## tetragonal Ag₂Li₂TiS₄ (I4̄2m, No. 121), [001] axis strained uniaxially by +2%
PBEsol results
strong-absorption edge at α = 10 × 10⁴ cm⁻¹: 2.197 eV
power reflection coefficient at 589 nm: 31.78 %
index of refraction at 589 nm: 3.561
optical extinction coefficient at a wavelength of 589 nm: 0.282
index of refraction at 193 nm: 2.006
optical extinction coefficient at a wavelength of 193 nm: 0.993

## monoclinic Zn₄In₂AsPN₈ (Pm, No. 6)
HSE06 results
unit-cell edge length a: 5.278 angstrom
b-axis lattice constant: 6.471 angstrom
length of lattice vector c: 5.599 angstrom
volumetric mass density: 6.158 g/cm3
mean nearest-neighbour (NN) spacing: 1.851 angstrom
conventional unit-cell parameter β: 90.13 °

## orthorhombic carbon ditelluride (Pbcn, No. 60), biaxially strained by -2.4% in the (001) plane
rVV10 results
atomic volume: 32.8 Å³ per atom

## monoclinic ordered Cu₂Al₀.₅In₀.₅S₃ (Cm, No. 8), [001] axis strained by +2%, remaining dimensions unchanged
r2SCAN results
mean nearest-neighbour (NN) spacing: 2.291 angstrom
smallest first-neighbour distance of copper: 2.261 angstrom
longest Cu bond length in the first coordination shell: 2.369 angstrom

## SnC (P63/mmc)
QSGW results
computed E_g: 0.38 eV

## tetragonal Cs₃Au₂I (P4/mmm, No. 123)
MACE-MPA-0+D3(BJ) (machine-learned potential) results
Voigt–Reuss–Hill shear modulus: 7.90 GPa
Hill Young's modulus E_H: 20.03 GPa
elastic stiffness c11: 25.74 GPa
elastic stiffness c12: 8.90 GPa
elastic stiffness c13: 9.54 GPa
elastic stiffness c33: 22.50 GPa

## Hf2ZrTiSi4 (Pm)
SevenNet-0 (machine-learned potential) results
remark: without LO-TO splitting
highest-frequency Γ mode without LO–TO splitting: 363 1/cm

## LaRhAl4Si2 (P4/mmm)
HSE06 results
heat of formation: -0.74 eV per atom

## tetragonal HfRu₅Si₄ (P4/mmm, No. 123)
LDA results
atomic volume: 12.9 Å³ per atom

## WCo7 (Fm-3m), +2% biaxial strain in the (001) plane
PBEsol results
volumetric mass density: 11.24 g/cm3
mean nearest-neighbour (NN) spacing: 2.480 angstrom
smallest first-neighbour distance of tungsten: 2.480 angstrom
longest W bond length in the first coordination shell: 2.536 angstrom
lattice strain Δd/d_0 of the (001) planes: -2.564 %

## MgMoN2 (P63/mmc), +1% uniaxial strain along [11-20]
CHGNet 0.3.0+D3(BJ) (machine-learned potential) results
atomic volume: 9.6 Å³ per atom
expt.: unstrained MgMoN2 (P63/mmc): volume 9.68 Å³/atom (298 K, diffraction)

## monoclinic ordered TiTe₁.₂₅S₀.₇₅ (Cm, No. 8)
TM results
electronic DOS in a window of about ±0.4 eV centered on the Fermi energy: 0.424 states/eV per atom

## hexagonal Ta₆FeAlGa (P6̄, No. 174), [0001] axis strained uniaxially by -0.5%
PBEsol results
atomic volume: 16.4 Å³ per atom

## rhombohedral barium bismuthate, [0001] axis strained by -3%, remaining dimensions unchanged
HSE06 results
computed E_g (direct): 2.112 eV
E_strained − E_unstrained: 9.417 meV atom⁻¹
σ (uniaxial, tension positive): -5.641 GPa

## CeBiO2Te (P21/m)
r2SCAN results
remark: doubtful: it includes the strain energy of another functional's geometry
heat of formation: -1.97 eV per atom

## monoclinic OsS₂Br₁₂ (C2/m, No. 12)
r²SCAN+rVV10 results
smallest first-neighbour distance of sulfur: 2.200 angstrom
longest S bond length in the first coordination shell: 2.279 angstrom

## rhombohedral Ta₃Tl₂S₆ (R32, No. 155)
PET-MAD-S 1.6 (machine-learned potential) results
remark: without LO-TO splitting
highest-frequency Γ mode without LO–TO splitting: 368 1/cm

## monoclinic Cu₂TiS₃ (Cc, No. 9), in the unit cell of Cu₂SnS₃
HSE06 results
computed E_g (direct): 1.607 eV

## CdTe (P42/mnm), +2.25% shear strain between [001] and [110]
DD-RSH-CAM results
computed E_g: 1.68 eV
expt.: unstrained CdTe (zinc blende, F-43m): band gap 1.5 eV

## monoclinic Sr₂SnIrO₆ (C2/m, No. 12)
r2SCAN results
volumetric mass density: 7.538 g/cm3
mean nearest-neighbour (NN) spacing: 2.103 angstrom
unit-cell edge length a: 9.800 angstrom
b-axis lattice constant: 5.605 angstrom
length of lattice vector c: 5.715 angstrom
conventional unit-cell parameter β: 125.2 °

## monoclinic CrAu₄ (C2/m, No. 12)
r2SCAN results
magnetic moment: 0.00 μ_B/atom

## triclinic ordered Cd₀.₂Mg₀.₂Zn₀.₆O (P1, No. 1), [010] axis strained by +2.4%, remaining dimensions unchanged
PBEsol results
E_strained − E_unstrained: 4.024 meV atom⁻¹
σ (uniaxial, tension positive): 4.525 GPa

## TiTaNiGa5 (P4/mmm), on the lattice of TiTaNiAl5
HSE06 results
computed E_g: 0.00 eV

## orthorhombic oxygen difluoride (Pnma, No. 62)
DD-r²SCANH results
computed E_g: 10.12 eV